DFT results

GaAlSb2(1 1 0) surface [I-42d, tetragonal], film 4.3 angstroms in thickness / r²SCAN / electron affinity 3.73 eV
Ga3Al2PAs4 [P1], neutral Al-on-As antisite (site 4 of 4), 30-atom cell, from the pure elements / GGA-PBEsol (remark: doubtful) / formation energy 2.57 eV
Ni8P(1 0 0) surface [I4/mmm, tetragonal], film 10.9 angstroms in thickness / HSE12s (remark: doubtful: the cells may be in different spin or electronic states, so their differences needn't come from the stated change) / density of states within about 0.2 eV of the Fermi level 0.197 states/eV per atom / spin polarisation near the Fermi level 22.58 % / largest spin moment on one atom 1.000 μB
Ti3WCo2 [P4/mmm, tetragonal] / GGA-PBEsol / volume 13.7 Å³/atom
BaSr3Sb2O [I4mm, tetragonal], Cl atom occupying an O lattice site, substitution level 1/5 / r²SCAN / lattice constant a 5.093 Å / lattice constant c 17.80 Å / mean distance from the doped site to its 5 nearest neighbours 2.862 Å / change in volume per atom 2.762 %
wolframite-type ScNbO4 [P2/c], Te substituting for Nb, 1 in 4 / DD-r2SCANH (remark: doubtful: a hybrid seldom loses a moment, so this one has probably kept a false state from its start) / calculated widest gap near the Fermi level 3.534 eV / calculated gap between filled and empty levels 0.000 eV / net spin moment of the cell 0.000 μB / largest spin moment on one atom 0.000 μB [measured: ScNbO4 (P2/c): optical gap 4.8 eV (from a fit with excitons, not a Tauc plot, at room temperature, by diffuse reflectance, on a powder)]
K2NbSnO6 [Fm-3m], neutral Nb-on-Sn antisite, 40-atom cell, from the pure elements / HSE (remark: doubtful: it includes the strain energy of another functional's geometry) / formation energy -7.10 eV
Rb3KAu2Sb2 [Pm, monoclinic], neutral Rb vacancy (site 3 of 3), 32-site supercell / GGA-PBEsol (remark: doubtful: the moment doesn't fit the electron count, so bands are partly filled on this k-mesh) / net spin moment of the cell 0.731 μB / largest spin moment on one atom 0.064 μB
Cu2GeS3 [Fdd2], (010) surface, 16.7 Å film / mBEEF / calculated band gap 0.63 eV [measured: bulk Cu2GeS3 (Cc): band gap 1.59 eV (exciton photoluminescence)]
Ir2In3(0001) surface [P-3m1, trigonal], film 5.5 angstroms in thickness / r²SCAN (remark: doubtful) / density of states within about 0.2 eV of the Fermi level 0.692 states/eV per atom
GeSi3(1 1 0) surface [I-42d, tetragonal], 11.6 Å slab, dangling bonds saturated with H / HSEsol+SOC / calculated band gap 1.51 eV
Zn3Mo2O9 [P21/m, monoclinic], Te atom occupying a Mo lattice site (site 2 of 2), substitution level 1/4 / r2SCAN+rVV10 (remark: doubtful: it includes the strain energy of another functional's geometry) / substitution energy 5.12 eV